{"compound": "monoclinic Cd₆TeS₅", "space_group": "Cm", "method": "rVV10", "remark": "without LO-TO splitting", "top optical phonon [cm⁻¹]": 295}
{"compound": "monoclinic La₂Ag₂O₅", "space_group": "C2/m", "system": "-4.5% biaxial strain in the (100) plane", "method": "GGA-PBEsol", "volume [Å³ per atom]": 14.1}
{"compound": "Hf2GaP", "space_group": "P63/mmc", "method": "MACE-MPA-0 (machine-learned potential)", "lowest optical phonon at the zone centre (negative if imaginary) [cm⁻¹]": 58.81}
{"compound": "tetragonal CdSiBi₂", "space_group": "I-42d", "method": "GGA-PBEsol", "remark": "without LO-TO splitting", "top optical phonon [cm⁻¹]": 295}
{"compound": "NaAlMo2O8", "space_group": "P-3m1", "method": "HSE", "energy of formation [eV per atom]": -2.24}
{"compound": "TiAg2", "space_group": "P6/mmm", "method": "LDA", "elastic constant C13 [GPa]": 64.67, "elastic constant C33 [GPa]": 314.5, "elastic constant C44 [GPa]": 23.85, "Poisson's ratio (Hill average)": 0.357, "longitudinal speed of sound in a polycrystal [km/s]": 4.772, "transverse speed of sound in a polycrystal [km/s]": 2.253}
{"compound": "tetragonal ScNiC₂", "space_group": "P4/nmm", "method": "r²SCAN", "volume [Å³ per atom]": 10.2}
{"compound": "Ca3NBi", "space_group": "P63/mmc", "experimental value": "Ca3NBi (Pm-3m): volume 23.36 Å³/atom (diffraction)", "method": "MACE-MPA-0 (machine-learned potential)", "volume [Å³ per atom]": 25.6}
{"compound": "trigonal Sc₂InN₃", "space_group": "P-3m1", "system": "-0.5% uniaxial strain along [0001]", "method": "r²SCAN", "energy relative to the unstrained cell [meV/atom]": 0.387, "uniaxial stress, positive in tension [GPa]": -1.808}
{"compound": "elpasolite caesium silver bismuth bromide", "method": "SevenNet-l3i5 (machine-learned potential)", "energy of formation [eV per atom]": -1.23}
{"compound": "CaYGaSi", "space_group": "Amm2", "method": "r²SCAN", "density of states within about 0.2 eV of the Fermi level [states/eV per atom]": 0.559, "Drude plasma energy (mean over directions) [eV]": 2.493, "resistivity times mean free path, ρλ (mean over directions) [10⁻¹⁶ Ω m²]": 25.57}
{"compound": "monoclinic Al₄SeS₅", "space_group": "Cm", "method": "r2SCAN+D3(BJ)", "remark": "doubtful", "hole mass (harmonic mean over directions) [m_e]": 0.571}
{"compound": "ZrNb3C4", "space_group": "Pm-3m", "method": "HSE", "energy of formation [eV per atom]": -0.76}
{"compound": "Si2SO3", "space_group": "C2", "method": "r²SCAN", "volume [Å³ per atom]": 16.6}
{"compound": "tetragonal HgCd₃Te₄", "space_group": "I-42m", "method": "r²SCAN", "density [g/cm³]": 6.162, "mean distance to the nearest neighbour [Å]": 2.840, "lattice constant a [Å]": 6.561, "lattice constant c [Å]": 13.12, "mean distance from the Hg site to its 4 nearest neighbours [Å]": 2.849}
{"compound": "orthorhombic Ti₃VNiZn", "space_group": "Imm2", "method": "HSEsol", "remark": "doubtful: it relaxed to a cell whose proportions differ from the given one's by over 8%", "calculated band gap [eV]": 0.00}